DFT results

crystal & space group & case & lab value & functional & remark & result \\
\hline
Ba$_{2}$O$_{6}$SnTa & P4/mmm & In-on-Sn substitution, on 1 of 4 sublattice sites & - & DFT (LDA) & doubtful: it includes the strain energy of another functional's geometry & substitution energy -1.07 eV \\
CHfNTi & R-3m & - & - & DFT-PBEsol & - & energy of formation -1.42 eV/atom \\
anti-CdCl2-type Cs2O & R-3m & - & smallest direct gap 2.2 eV (powder, 4.2 K, optical absorption) & optB88-vdW & - & theoretical smallest direct gap 1.438 eV \\
PdNiGe & P4/nmm & (001) surface, 18.6 Å film & - & DFT-PBEsol & - & work function 4.45 eV \\
Ga$_{5}$InS$_{3}$Se$_{3}$ & - & 2D sheet & - & DFT-PBEsol & - & mean distance to the nearest neighbour 2.401 Å; height between the outermost atoms 5.001 Å; lattice constant a 3.711 Å; lattice constant b 19.28 Å; mean distance from In to its 4 nearest neighbours 2.525 Å; mean distance from Ga to its 4 nearest neighbours 2.437 Å \\
FeGa$_{2}$N$_{2}$Ni$_{5}$ & I4/mmm & - & - & DFT (LDA) & doubtful: it includes the strain energy of another functional's geometry & energy of mixing from Fe3GaN and Ni3GaN in the Pm-3m structure 7.723 meV/atom \\
VSnSe4 & P2/m & Br substituting for Se (next to 2 Sn and 1 V), 25% Br & - & r2SCAN+rVV10 & doubtful: it relaxed to a cell whose proportions differ from the given one's by over 8% & density of states within about 0.4 eV of the Fermi level 0.256 states/eV per atom; spin polarisation near the Fermi level 70.88 %; net spin moment of the cell 1.996 μB; largest spin moment on one atom 1.874 μB \\
InAl2N2P & P3m1 & (11-20) surface, 3.5 Å film & - & AM05 & - & ionization energy 5.60 eV \\
CaSb$_{2}$Zr (11-20) surface & R-3m & 8.4 Å thick layer & - & DFT-PBE & - & electron affinity 3.92 eV \\
PtSn$_{4}$ (001) surface & Ccce & 9.8 Å thick layer & - & DFT-PBE & - & mean distance to the nearest neighbour 2.728 Å; distance between the film's outermost nuclei 8.810 Å; shortest distance between two atoms 2.686 Å \\
ordered Sr$_{0.5}$Ca$_{0.5}$F$_{2}$ & R-3m & - & - & DFT-PBEsol & - & energy of formation -3.95 eV/atom \\
MoSSe$_{3}$Ta & P3m1 & Sb-on-S substitution, on 1 of 4 sublattice sites & - & PBE+D3(BJ) & - & density of states within about 0.4 eV of the Fermi level 0.380 states/eV per atom \\
ordered AlP$_{0.5}$As$_{0.5}$ & R3m & S-on-P substitution, on 1 of 7 sublattice sites & - & PBE+D3(BJ) & doubtful: it includes the strain energy of another functional's geometry & substitution energy 0.26 eV \\
WMoSe4 & P-6m2 & neutral Se interstitial, 24-atom cell, from the pure elements & - & DFT-r2SCAN & doubtful: it includes the strain energy of another functional's geometry & defect formation energy 3.84 eV \\
tetragonal germanium dioxide (100) surface & - & 4.5 Å thick layer & - & DFT-HSE06 & - & electron affinity 5.79 eV \\
NiPtSi$_{2}$ (010) surface & Pmc2$_{1}$ & 17.2 Å thick layer & - & DFT-r2SCAN & - & density of states within about 0.2 eV of the Fermi level 0.408 states/eV per atom \\
Ta10NbV & C2/m & - & - & PET-OMAD-S (machine-learned potential) & - & transverse speed of sound in a polycrystal 1.317 km/s; elastic Debye temperature 172.1 K \\
MoSi$_{6}$Ti$_{2}$ & C222 & W-on-Mo substitution, on 1 of 4 sublattice sites & - & DFT-r2SCAN & - & substitution energy 0.41 eV \\
bulk Janus 3R-MoSSe & - & 2D sheet, number of layers: 3 & - & PBE+D3(BJ) & doubtful & mean electron mass 0.55 m_e \\
ordered MoS$_{0.5}$Se$_{0.5}$Te & P3m1 & neutral Te vacancy (site 2 of 2), supercell of 24 atoms & - & rev-vdW-DF2 & - & mean outward shift of the defect site's first shell of neighbours -0.075 Å; largest shift of a host atom 0.092 Å \\
zinc-blende gallium nitride & - & - & band gap 3.3 eV (cubic) & PBE0@PBE & - & theoretical band gap 3.68 eV \\
α-quartz SiO2 & P3221 & (0001) surface, 7.3 Å film & SiO2 (quartz, P3121): mean surface energy 0.78 J/m² (powder) & DFT-r2SCAN & - & surface energy 2.59 J/m2 \\
rock-salt lead telluride (001) surface & - & 9.6 Å thick layer & PbTe (Fm-3m): ionisation energy 5 eV (photoemission threshold) & DFT-PBEsol & - & ionization energy 4.52 eV \\
nickeline (NiAs) & P63/mmc & (11-20) surface, 7.2 Å film & - & DFT-r2SCAN & doubtful: it includes the strain energy of another functional's geometry & surface energy 1.05 J/m2 \\
calcium disilicide (CaSi$_{2}$) & P4$_{3}$32 & neutral Ca vacancy, supercell of 24 atoms & - & DFT-PBE & - & theoretical gap between filled and empty levels 0.000 eV \\
ordered Ga$_{0.75}$Al$_{0.25}$P$_{0.75}$As$_{0.25}$ & R3m & neutral P-on-As antisite defect, supercell size: 32 atoms, reference: pure elements & - & SCAN & doubtful: it includes the strain energy of another functional's geometry & defect formation energy -0.25 eV \\
PtS2 & P-3m1 & sheet, 1 layer & - & rSCAN & - & electron affinity 4.72 eV \\
orthorhombic copper germanium selenide (100) surface & Imm2 & 8.1 Å thick layer & - & PBE+D3(BJ) & doubtful & work function 4.99 eV \\
2H-aluminum phosphide & - & S-on-P substitution, x_S = 25% & - & DFT-PBE & - & lattice constant a 3.965 Å; lattice constant c 6.122 Å; mean distance from the doped site to its 4 nearest neighbours 2.382 Å; change in volume per atom -0.125 % \\
As$_{2}$GaLiNa$_{2}$ & Cmce & neutral Li-on-Na antisite defect (site 2 of 2), supercell of 24 atoms & - & DFT-PBE & - & mean outward shift of the defect site's first shell of neighbours -0.022 Å; largest shift of a host atom 0.062 Å \\
AlIn$_{2}$P$_{3}$ (11-20) surface & P3m1 & 6.1 Å thick layer & - & HSE06@PBE & - & electron affinity 4.56 eV \\
IrMn$_{3}$ & P6$_{3}$/mmc & neutral Mn-on-Ir antisite defect, 24-atom cell, Ir-rich growth conditions & - & PET-OMat-S (machine-learned potential) & - & defect formation energy 1.22 eV \\